Computed values

wurtzite CdS, (112̄0) face, 6.3 Å slab by r2SCAN → calculated lowest direct band-gap energy E_dir 2.434 eV [expt.: bulk CdS (wurtzite, P63mc): band gap = 2.45 eV]
HgIn (R-3m), (11-20) surface, 5.6 Å film by PBE → γ_surf 0.30 J/m2
Ga2AlPAs2 (P3m1), (11-20) surface, 10.0 Å film by PBEsol → calculated lowest direct band-gap energy E_dir 1.126 eV
L21 Ni₂MnSn by PBE → ΔE_f -0.16 eV atom⁻¹ [expt.: formation enthalpy = -0.308 eV per atom (give or take 0.03, by high-temperature direct reaction calorimetry)]
SnSiS₂Se₂ (C2, monoclinic) by GLLB-SC (remark: doubtful) → electron effective mass m* 0.75 m_e
Si₂GeN₄ (P2₁/m, monoclinic), neutral vacancy on the N sublattice (site 2 of 4), 28 atoms per supercell by LDA (remark: doubtful) → net spin magnetic moment per cell 0.275 μB, maximum spin magnetic moment on a single atom 0.039 μB
SiO₂ (I4̄, tetragonal), (110) face, 12.5 Å slab by MACE-MPA-0 (machine-learned potential) (remark: doubtful) → γ_surf 1.57 J/m2 [expt.: SiO2 (amorphous, fused silica): mean surface energy = 0.3 J/m² (approximate, solid-vapour)]
Sc₂InN₃ (scandium indium nitride), slab model of the (001) surface, approx. thickness: 10 Å, orientation: {110} (parent cubic basis), substitution: Y for outermost Sc by PBEsol → VBM depth below vacuum 2.89 eV
HfCoSi, (110) film, about 8 Å thick (on the ordered crystal's own axes) by PBEsol → total magnetic moment per atom 0.00 μ_B/atom
intermetallic Ni₅CuAl₆ (Cmmm, orthorhombic), (010) face, 6.1 Å slab by r2SCAN+rVV10 → work function φ 4.82 eV
GaAlNP (P3m1, trigonal), neutral vacancy on the Ga sublattice (next to 1 N and 3 P), biaxially strained by -1% in the (0001) plane (ordered-cell indices), supercell of 32 atoms by LDA (remark: doubtful: the moment doesn't fit the electron count, so bands are partly filled on this k-mesh) → net spin magnetic moment per cell 0.554 μB, maximum spin magnetic moment on a single atom 0.062 μB
HfSnO₄ (hafnium tin oxide) (P4̄2₁m, tetragonal) by PBE → atomic volume 12.7 Å³/atom
InScO3 (R3c) by PBE → length of lattice vector a 5.459 Å, cell length c 14.62 Å, mass density 5.488 g/cm^3, mean nearest-neighbor separation 2.091 Å, minimum interatomic distance 2.076 Å
Ta₂O₅ (tantalum oxide) (Cm, monoclinic) by r2SCAN → atomic volume 12.8 Å³/atom [expt.: Ta2O5 (Pmmm): volume = 12.73 Å³/atom (diffraction)]
Li4Ge2Se5S (P1) by PBEsol (remark: doubtful: it includes the strain energy of another functional's geometry) → ΔE_f -0.76 eV atom⁻¹
Al₂CS (P3m1, trigonal), (112̄0) face, 3.4 Å slab by PBE → electron affinity 3.41 eV
GeSiCSn (R3m, rhombohedral), (112̄0) face, 3.7 Å slab by PBEsol → electron affinity 4.12 eV
CaCuP (calcium copper phosphide) (P6₃/mmc, hexagonal), Zn atom occupying a Cu lattice site, substituted fraction x = 1/8 by LDA (remark: doubtful) → mean density of states in a window of roughly ±0.4 eV centred on E_F 0.239 states/eV per atom
hcp In, (0001) face, 15.8 Å slab by PBEsol (remark: doubtful) → work function φ 3.93 eV [expt.: In (I4/mmm): work function = 4.12 eV]
intermetallic PtAu (P4/mmm, tetragonal) by PBEsol → enthalpy of mixing ΔH_mix with respect to pure Fm3̄m gold and Fm3̄m platinum 78.43 meV per atom
zinc-blende GaAs (F4̄3m, cubic) by PBE → atomic volume 24.0 Å³/atom [expt.: volume = 22.59 Å³/atom (diffraction)]
MoC (molybdenum carbide) (F4̄3m, cubic), (110) face, 11.5 Å slab by PET-MAD-S 1.6 (machine-learned potential) → γ_surf 1.66 J/m2
In₄Sb₃As (P4̄3m, cubic) by r2SCANh → calculated band gap E_g 0.44 eV
2H-AlP, (101̄0) face, 16.7 Å slab by LDA → γ_surf 0.98 J/m2